Simulation summary

Q: What does r²SCAN+D3(BJ)-ATM give for cubic CdH₂(111) surface (Fm3̄m) (t_film = 8.8 Å)?
A: The conduction band minimum below the vacuum level is 4.5 eV.

Q: What does HSE03 give for trigonal Pb₃S₂Se(101̄0) surface (P3̄m1) (t_film = 7.3 Å)?
A: The conduction band minimum below the vacuum level is 4.0 eV.

Task: estimate the PBE+D3(BJ) result for a (001) slab of cubic Na₃PS₄ (sodium thiophosphate) (I4̄3m) (t_film = 10.4 Å).
Answer: conduction band minimum below the vacuum level 3.3 eV

Task: estimate the HSE06@PBE result for a freestanding sheet of tetragonal BaSnF₄ (barium tetrafluorostannate) (P4/nmm) (2L).
Answer: conduction band minimum below the vacuum level 2.0 eV

Q: What does GGA-PBEsol give for tetragonal In₃ScTe₄(100) surface (I4̄2m) (t_film = 8.3 Å)?
A: The conduction band minimum below the vacuum level is 4.5 eV.

Task: estimate the GGA-PBEsol result for the (11-20) surface of ZnGeN2 (R3m) (4.8 Å film).
Answer: conduction band minimum below the vacuum level 5.0 eV

Task: estimate the HSE06@PBE result for monoclinic ordered Hf₀.₅Zr₀.₅O₂(010) surface (Pc) (t_film = 10.1 Å).
Answer: conduction band minimum below the vacuum level 3.0 eV

Q: What does GGA-PBEsol give for monoclinic indium germanate(110) surface (t_film = 10.5 Å)?
A: The conduction band minimum below the vacuum level is 5.8 eV.

Q: What does GGA-PBE give for monoclinic ordered Sn₀.₅Ge₀.₅O₂(010) surface (P2₁/c) (t_film = 7.0 Å)?
A: The conduction band minimum below the vacuum level is 6.4 eV.

Task: estimate the PBEsol+D3(BJ) result for trigonal Hg₂MgSTe₂(112̄0) surface (P3m1) (t_film = 6.7 Å).
Answer: conduction band minimum below the vacuum level 4.3 eV

Q: What does GGA-PBE give for orthorhombic ordered Sn₀.₅Ge₀.₅Se(110) surface (Cmc2₁) (t_film = 4.2 Å)?
A: The conduction band minimum below the vacuum level is 4.2 eV.

Task: estimate the GGA-PBE result for the (110) surface of zinc-blende SiGe (F-43m) (11.9 Å film, hydrogen-capped).
Answer: conduction band minimum below the vacuum level 3.5 eV

Q: What does RPBE give for zinc-blende indium(III) arsenide(110) surface (t_film = 10.9 Å)?
A: The conduction band minimum below the vacuum level is 4.1 eV.
Experimentally, it has an electron affinity of 4.9 eV (single crystal, (110) face, photoelectric threshold minus gap).

Q: What does GGA-PBE give for rhombohedral AlGaPSb(112̄0) surface (R3m) (t_film = 8.3 Å)?
A: The conduction band minimum below the vacuum level is 4.0 eV.

Task: estimate the PBE+D3(BJ) result for a freestanding sheet of rhombohedral BiSbTe₃ (R3m) (2L) (remark: doubtful).
Answer: conduction band minimum below the vacuum level 4.4 eV

Q: What does DFT-LDA give for the V_Te⁰ defect (site 5 of 6) in a sheet of BiSb₃Te₆ (20 atoms/cell) (remark: doubtful)?
A: The conduction band minimum below the vacuum level is 4.6 eV.

Q: What does PBEsol+D3(BJ) give for body-centered tetragonal zinc(II) oxide(100) surface (t_film = 8.3 Å)?
A: The conduction band minimum below the vacuum level is 4.4 eV.
As measured, ZnO (P63mc) has an electron affinity of 4.35 eV (approximate).

Q: What does HSE06@PBE give for a neutral Se vacancy (site 2 of 6) in a sheet of Bi3SbSe6 (20-atom cell) (remark: doubtful)?
A: The conduction band minimum below the vacuum level is 4.4 eV.

Q: What does GGA-PBEsol give for M'-type yttrium tantalate(010) surface (t_film = 16.6 Å)?
A: The conduction band minimum below the vacuum level is 3.4 eV.

Task: estimate the optB88-vdW result for a freestanding sheet of trigonal PtS₂ (platinum(IV) sulfide) (P3̄m1) (2L).
Answer: conduction band minimum below the vacuum level 4.8 eV

Task: estimate the PBE0 result for a (112̄0) slab of rhombohedral KYF₄ (potassium yttrium tetrafluoride) (R3̄m) (t_film = 6.0 Å).
Answer: conduction band minimum below the vacuum level 1.2 eV

Q: What does HSE06@PBE give for the (10-10) surface of MgZnO2 (R-3m) (5.2 Å film)?
A: The conduction band minimum below the vacuum level is 3.1 eV.

Q: What does rev-vdW-DF2 give for a sheet of GeSb2SeTe3 (R3m) (1 layer) (remark: doubtful)?
A: The conduction band minimum below the vacuum level is 5.1 eV.

Q: What does SCAN give for a freestanding sheet of AlBN₂?
A: The conduction band minimum below the vacuum level is 1.7 eV.

Task: estimate the GGA-PBEsol result for rhombohedral PbSrTe₂(112̄0) surface (R3̄m) (t_film = 4.7 Å).
Answer: conduction band minimum below the vacuum level 2.7 eV

Q: What does GGA-PBEsol give for a (0001) slab of trigonal SnO₂ (stannic oxide) (P3₂21) (t_film = 10.6 Å)?
A: The conduction band minimum below the vacuum level is 5.8 eV.
Experimentally, SnO2 (P42/mnm) has an electron affinity of 4.8 eV.

Q: What does DFT-LDA give for beta-silicon nitride(0001) surface (t_film = 4.4 Å)?
A: The conduction band minimum below the vacuum level is 4.9 eV.
Measurements on Si3N4 (amorphous) find an electron affinity of 2.1 eV.

Q: What does PBE+D3(BJ) give for a freestanding sheet of rhombohedral GaS (gallium(II) sulfide) (R3̄m) (2L)?
A: The conduction band minimum below the vacuum level is 4.0 eV.

Task: estimate the GGA-PBE result for orthorhombic ordered Sn₀.₅Si₀.₅O₂(010) surface (Cmmm) (t_film = 13.0 Å).
Answer: conduction band minimum below the vacuum level 5.9 eV

Task: estimate the GGA-PBEsol result for the (110) surface of zinc-blende InP (F-43m) (8.3 Å film).
Answer: conduction band minimum below the vacuum level 4.0 eV
In experiments on it, the electron affinity is 4.4 eV ((110) face, derived from the photoelectric threshold).

Q: What does GGA-PBEsol give for trigonal ordered Sn₀.₅Ge₀.₅(112̄0) surface (P3m1) (4.3 Å thick hydrogen-passivated film)?
A: The conduction band minimum below the vacuum level is 3.5 eV.

Task: estimate the HSE06@PBE result for rutile-type silicon dioxide(001) surface (t_film = 4.0 Å).
Answer: conduction band minimum below the vacuum level 4.5 eV
Experiment gives SiO2 (amorphous) an electron affinity of 0.9 eV (298 K).